PtCoO2 (space group R-3m), Cu substituting for Co, 25% Cu by DFT-PBE (remark: doubtful) => total magnetic moment per cell 1.673 Bohr magnetons
YInAl₂O₆ (yttrium indium aluminum oxide) (space group Imm2, #44) by SevenNet-l3i5+D3(BJ) (machine-learned potential) => speed of sound (shear waves, polycrystal) 4.102 km/s, Debye temperature from elastic wave velocities 628.4 K
orthorhombic KO₄Cl(001) surface, t_film = 11.2 Å by PBE+D3 => electron affinity (EA) 1.92 eV
Sr₂ZrTiO₆ (strontium zirconium titanium oxide) (space group I4/m, #87), (100)-oriented surface, t_film = 5.7 Å by DFT-PBE => IP 5.38 eV
TaVN (tantalum vanadium nitride) (space group P4/nmm, #129) by DFT-PBEsol => length of lattice vector a 3.047 Å, cell length c 7.348 Å, crystallographic density D_x 11.97 g/cm^3, average distance from each atom to its closest neighbor 2.102 Å, closest atom–atom distance 2.067 Å
Cu₂Cd Laves phase (space group P6₃/mmc, #194) by PBE+D4 => average volume per atom 14.5 Å3/atom
Ga₂TeSe (space group P6₃mc, #186) by DFT (LDA) (remark: doubtful) => electron band mass 0.08 m_0
rock-salt columbium carbide(001) surface, t_film = 11.2 Å by PET-OMAD-S (machine-learned potential) => surface energy σ 1.45 J/m2 [experiment: NbC (Fm-3m): mean surface energy = 2.35 J/m²]
MoSSe (space group P3̄m1, #164), 2D form, N = 5 layers by PBE+D3(BJ) (remark: doubtful) => electron affinity (EA) 3.90 eV
SnSi₂O₆ (space group C2, #5), neutral vacant Sn site, 36 atoms per supercell, pure elements as reference by SCAN (remark: doubtful: it includes the strain energy of another functional's geometry) => E_form 11.28 eV
PdNiGeSi (space group Pmn21), (010) surface, 11.1 Å film by PET-OMat-S (machine-learned potential) => surface energy σ 1.18 J/m2
In₂Ga₂SSe₃ (space group P3m1, #156), Pb-for-In substitution (next to 1 Ga and 3 S), 12.5% Pb substitution by PBE+D3(BJ) (remark: doubtful: the moment doesn't fit the electron count, so bands are partly filled on this k-mesh) => total magnetic moment per cell 0.734 Bohr magnetons, highest spin magnetic moment among all atomic sites 0.095 Bohr magnetons
CoNiCu (space group P3m1), (11-20) surface, 6.2 Å film by EAM (force field) => surface energy σ 2.00 J/m2
LaScCo₂Te₂ (lanthanum scandium cobalt telluride) (space group P4̄m2, #115) by DFT-PBE => calculated energy gap 0.57 eV
YSc₄N₅ (yttrium scandium nitride) (space group I4/m, #87), (001)-oriented surface, t_film = 6.8 Å by DFT (LDA) => electron affinity (EA) 3.63 eV
zinc-blende SnGe, neutral vacant Sn site, Sn-rich case, periodic cell with 32 atoms by DFT (r2SCAN) => E_form 3.10 eV
PbSnO₂ (lead tin oxide) (space group Pmm2, #25) by hybrid DFT (HSE06) => calculated energy gap 0.86 eV
Ruddlesden–Popper Sr₂FeO₃F, N-for-O substitution (next to 1 Fe), 16.7% N substitution by DFT-PBE => total magnetic moment per cell 7.656 Bohr magnetons, highest spin magnetic moment among all atomic sites 3.525 Bohr magnetons
Hf₂CN(010) surface (space group C2/m, #12), t_film = 4.9 Å by DFT-PBE => workfunction 3.52 eV
TiGeSi₂C₂Sn₂ (space group P3m1, #156) by revPBE => magnetic moment per atom 0.29 μB/atom
TiMoN₂ (titanium molybdenum nitride) (space group P3m1, #156) by DFT (r2SCAN) => length of lattice vector a 2.870 Å, cell length c 11.07 Å
MgZn (space group Pmma) by DFT-PBE => crystallographic density D_x 4.139 g/cm^3, average distance from each atom to its closest neighbor 2.851 Å, Mg–neighbour distance averaged over the 12 closest atoms 2.961 Å, Zn–neighbour distance averaged over the 12 closest atoms 2.942 Å
Se₅S₄ (space group P1, #1) by PBE+D3(BJ) (remark: doubtful: the cell and its end members may not have kept one structure) => mixing energy relative to Se and S in the P3121 structure 32.80 meV atom⁻¹
orthorhombic magnesium germanium nitride(100) surface (space group Pna2₁, #33), t_film = 8.3 Å by DFT (LDA) => calculated E_g (direct) 1.291 eV [experiment: MgGeN2 (Pna21): band gap = 4.28 eV (film, optical transmittance)]
Si₂CGe (space group P3m1, #156), neutral Si on the C site (site 2 of 2), supercell of 32 atoms by DFT-PBE => average outward breathing displacement of the defect's nearest neighbours 0.263 Å, largest displacement of a host atom 0.449 Å
TaNbC (tantalum niobium carbide) (space group P3m1, #156), neutral B interstitial defect, 27 atoms per supercell, pure elements as reference by PET-OMat-S (machine-learned potential) => E_form -0.26 eV
SnSi₃ (tin silicide) (space group Pmn2₁, #31), (100)-oriented surface, d_slab = 4.0 Å, hydrogen termination by HSE06@PBE => calculated energy gap 2.67 eV
TaWTe₄ (tantalum tungsten telluride) (space group P6̄m2, #187) by DFT (LDA) => density of electronic states g(E) within roughly 0.4 eV on either side of the Fermi level 0.445 states/eV per atom
nickel monoaluminide (space group R3̄m, #166), neutral C interstitial defect, Ni-rich case, periodic cell with 32 atoms by DFT (r2SCAN) => E_form 1.60 eV
Ti₂Ga intermetallic (space group P6₃/mmc, #194), Sn-for-Ga substitution, 1 out of 12 by PET-OMat-S (machine-learned potential) => substitution energy E_sub 0.33 eV
CoNiSi₄ (cobalt nickel silicide) (space group R3̄m, #166), Zn-for-Si substitution (10-fold site), 1 out of 16 by DFT (r2SCAN) => density of electronic states g(E) within roughly 0.4 eV on either side of the Fermi level 0.251 states/eV per atom
NiFe intermetallic (space group C2/m, #12), (100)-oriented surface, t_film = 16.2 Å by DFT-PBEsol => magnetic moment per atom 1.62 μB/atom